compound & space group & observed & functional & result \\
\hline
monoclinic BaCu₂SiSe₂Te₂ & C2, no. 5 & - & PET-OMat-S (machine-learned potential) & lowest optical phonon at the zone centre (negative if imaginary) 33.51 cm⁻¹ \\
HgF & I4/mmm & - & HSE06+D3 & calculated smallest direct gap 3.669 eV \\
kesterite CZGeS & - & band gap = 2.11 eV (10 K, optical transmission) & HSE & calculated smallest direct gap 2.002 eV \\
tetragonal Nb₂Rh & I4/mcm, no. 140 & - & GGA-PBEsol & lowest optical phonon at the zone centre (negative if imaginary) 120.6 cm⁻¹; resistivity from phonons at 300 K (in the basal plane) 51.94 μΩ cm; resistivity from phonons at 300 K (along c) 54.40 μΩ cm; electron-phonon coupling constant λ 0.492; electrons' mean free path at 300 K 3.354 nm \\